DFT results

Q: What does DFT (PBEsol) give for hexagonal nickel monosulfide (+1% [1-100] uniaxial strain)?
A: The atomic volume is 13 Å3/atom.
As measured, unstrained NiS (P63/mmc) has a volume of 13.71 Å³/atom (300 K, diffraction).

Q: What does WC give for Al2GaInSe6 in R3 (+1% [11-20] uniaxial strain)?
A: The atomic volume is 22 Å3/atom.

Task: estimate the rigid-ion Morse (force field) result for MgO2Zn in P4mm (-0.75% [001] uniaxial strain).
Answer: atomic volume 9 Å3/atom

Task: estimate the PBE+D3(BJ) result for BGaNP in P-6m2.
Answer: atomic volume 15 Å3/atom

Q: What does DFT (PBE) give for La2NP in R-3m (biaxially strained by -1% in the (0001) plane)?
A: The atomic volume is 23 Å3/atom.

Q: What does DFT (PBE) give for YFeNi4N8 in F-43m?
A: The atomic volume is 10 Å3/atom.

Task: estimate the PET-OMat-S (machine-learned potential) result for HfO8TiZr2 in P2/m (biaxially strained by +1% in the (001) plane).
Answer: atomic volume 12 Å3/atom

Task: estimate the DFT (PBE) result for SnGeSb2Te5 in Cm (+1% uniaxial strain along [001]).
Answer: atomic volume 34 Å3/atom

Task: estimate the MACE-MPA-0 (machine-learned potential) result for C4GeSi3Sn2 in R3m (biaxially strained by +0.5% in the (0001) plane).
Answer: atomic volume 15 Å3/atom

Task: estimate the PBE+U result for Co3ZnFe8O16 in P-4m2.
Answer: atomic volume 11 Å3/atom

Q: What does DFT (r2SCAN) give for AlLiNb2O6 in Pmm2 (pressure: 8 GPa)?
A: The atomic volume is 11 Å3/atom.

Task: estimate the DFT (PBE) result for MgTe4Y2 in P-6m2.
Answer: atomic volume 41 Å3/atom

Task: estimate the DFT (PBE) result for Al2CoPt2 in Imm2.
Answer: atomic volume 14 Å3/atom

Task: estimate the LAK result for Ge6Ni2Ru in P-3m1.
Answer: atomic volume 16 Å3/atom

Q: What does PET-OMat-S (machine-learned potential) give for Ni2AlGe in Fm-3m?
A: The atomic volume is 12 Å3/atom.

Q: What does DFT (PBEsol) give for AsNb4P5Ta2 in Imm2 (biaxially strained by +1.5% in the (001) plane)?
A: The atomic volume is 16 Å3/atom.

Task: estimate the rigid-ion Morse (force field) result for Ba3O8SrZr2 in Amm2 (+1.5% [001] uniaxial strain).
Answer: atomic volume 17 Å3/atom

Q: What does PBE+D3(BJ) give for PtS4Sn in P2/m (pressure: 1 GPa)?
A: The atomic volume is 19 Å3/atom.

Task: estimate the DFT-LDA result for BiGeSb3Te7 in P3m1.
Answer: atomic volume 30 Å3/atom

Task: estimate the DFT-LDA result for gamma-germanium monotelluride.
Answer: atomic volume 26 Å3/atom
In the lab, GeTe (Fm-3m) shows a volume of 27.16 Å³/atom (diffraction).

Task: estimate the DFT (r2SCAN) result for MoO6Te in P4/mbm (pressure: 5 GPa).
Answer: atomic volume 12 Å3/atom

Task: estimate the PET-MAD-S 1.6 (machine-learned potential) result for CuPd2 in Cmcm (pressure: 8 GPa).
Answer: atomic volume 13 Å3/atom

Q: What does DFT (PBEsol) give for HfSiO4 (hafnium orthosilicate) in P2?
A: The atomic volume is 15 Å3/atom.
Measurements on HfSiO4 (I41/amd) find a volume of 10.73 Å³/atom (diffraction).

Q: What does DFT-LDA give for theta-Al2Cu?
A: The atomic volume is 14 Å3/atom.
In experiments on it, the volume is 14.96 Å³/atom (diffraction).

Q: What does GFN1-xTB (tight binding) give for S2Se6VW3 in Pm?
A: The atomic volume is 17 Å3/atom.

Q: What does MACE-MPA-0 (machine-learned potential) give for FePtPdNi in Pmmm (+3% biaxial strain in the (001) plane)?
A: The atomic volume is 14 Å3/atom.

Task: estimate the PET-OMAD-S (machine-learned potential) result for MoO6W in Imma.
Answer: atomic volume 14 Å3/atom

Task: estimate the DFT (PBEsol) result for Be3Mg in P-6m2.
Answer: atomic volume 11 Å3/atom

Task: estimate the DFT (PBE) result for AlInN2 in P3m1.
Answer: atomic volume 13 Å3/atom

Q: What does DFT (PBEsol) give for N2PbZn2 in P-3m1?
A: The atomic volume is 14 Å3/atom.

Task: estimate the DFT (PBEsol) result for GeSi in R3m.
Answer: atomic volume 21 Å3/atom

Q: What does DFT (PBEsol) give for MoN4Nb2Ti in P-3m1 (biaxially strained by -0.5% in the (0001) plane)?
A: The atomic volume is 10 Å3/atom.